First-principles data

We ran PBEsol on SrPtZnGa (R3m) and found that its near-Fermi-level density of states (DOS, window half-width ≈ 0.2 eV) is 0.445 states/eV per atom and its average Fermi velocity is 6.126 10⁵ m/s.

We ran r2SCAN on V3Se4 (C2/m) (+2% isotropic strain within the (001) plane) and found that its near-Fermi-level density of states (DOS, window half-width ≈ 0.2 eV) is 0.748 states/eV per atom, its spin polarisation near the Fermi level is 23.69 % and its highest spin magnetic moment among all atomic sites is 1.914 μ_B.

We ran r2SCAN on BiInCu6 (Pmm2) and found that its near-Fermi-level density of states (DOS, window half-width ≈ 0.2 eV) is 0.263 states/eV per atom.

We ran LDA on ordered Ge0.5Si2.5C (Pmm2) (+0.5% isotropic strain within the (001) plane) and found that its near-Fermi-level density of states (DOS, window half-width ≈ 0.2 eV) is 0.073 states/eV per atom.

When delta-Al3Pd2 is calculated with PBEsol, the near-Fermi-level density of states (DOS, window half-width ≈ 0.2 eV) is 0.230 states/eV per atom.

When ordered Hf0.5Zr0.5NbN2 (P2/m) is calculated with PBE, the near-Fermi-level density of states (DOS, window half-width ≈ 0.2 eV) is 0.344 states/eV per atom.

We ran PBE on WNb2 (P-3m1) and found that its near-Fermi-level density of states (DOS, window half-width ≈ 0.2 eV) is 0.947 states/eV per atom and its average Fermi velocity is 4.801 10⁵ m/s.

We ran TPSS on MoZrN2 (R-3m) (10 GPa) and found that its near-Fermi-level density of states (DOS, window half-width ≈ 0.2 eV) is 0.502 states/eV per atom and its average Fermi velocity is 5.002 10⁵ m/s.

When Ca2AsVO6 (I4/m) is calculated with PBE (remark: doubtful: the run may have ended in a false, metastable or unconverged electronic or spin state), the near-Fermi-level density of states (DOS, window half-width ≈ 0.2 eV) is 0.447 states/eV per atom, the spin polarisation near the Fermi level is 88.51 % and the highest spin magnetic moment among all atomic sites is 1.352 μ_B.

We ran PBEsol on TiHf2NbC4 (C2/m) (+1.6% biaxial strain in the (100) plane, other dimensions held) and found that its near-Fermi-level density of states (DOS, window half-width ≈ 0.2 eV) is 0.243 states/eV per atom, its energy difference ΔE with respect to the unstrained lattice is 11.59 meV per atom and its mean in-plane normal stress in the tension-positive convention is 9.881 GPa.

When Au3Pd2Ir (C2/m) (-0.8% isotropic strain within the (100) plane) is calculated with PBEsol, the near-Fermi-level density of states (DOS, window half-width ≈ 0.2 eV) is 0.917 states/eV per atom, the energy difference ΔE with respect to the unstrained lattice is 1.796 meV per atom and the mean in-plane normal stress in the tension-positive convention is -2.220 GPa.

We ran r²SCAN+D3(BJ) on GaSb (I-4m2) and found that its near-Fermi-level density of states (DOS, window half-width ≈ 0.2 eV) is 0.346 states/eV per atom and its average Fermi velocity is 13.05 10⁵ m/s.

We ran PBEsol on bcc K and found that its near-Fermi-level density of states (DOS, window half-width ≈ 0.2 eV) is 0.734 states/eV per atom, its average Fermi velocity is 8.370 10⁵ m/s, its Voigt–Reuss–Hill shear modulus is 1.32 GPa, its Young's modulus (Voigt–Reuss–Hill average) is 3.54 GPa, its elastic modulus C11 is 4.21 GPa and its elastic modulus C12 is 3.49 GPa. As measured, K (Im-3m) has a shear modulus of 1.3 GPa (bcc), a Young's modulus of 3.53 GPa (bcc, 90 K), a C11 of 4.16 GPa (6 K) and a C12 of 3.1 GPa (cubic, single crystal, 298 K, adiabatic).

We ran PBEsol on Fe4TaCa (F-43m) (+3% equibiaxial strain in (001), other strain components zero) and found that its near-Fermi-level density of states (DOS, window half-width ≈ 0.2 eV) is 0.682 states/eV per atom, its spin polarisation near the Fermi level is 8.96 %, its highest spin magnetic moment among all atomic sites is 1.870 μ_B and its mean in-plane normal stress in the tension-positive convention is 8.566 GPa.

When δ2-MoN (+2.25% equibiaxial strain in (11-20), other strain components zero) is calculated with rSCAN, the near-Fermi-level density of states (DOS, window half-width ≈ 0.2 eV) is 0.504 states/eV per atom and the average Fermi velocity is 6.628 10⁵ m/s.

We ran LDA (VWN) on WPtTe4 (P2/m) and found that its near-Fermi-level density of states (DOS, window half-width ≈ 0.2 eV) is 0.625 states/eV per atom.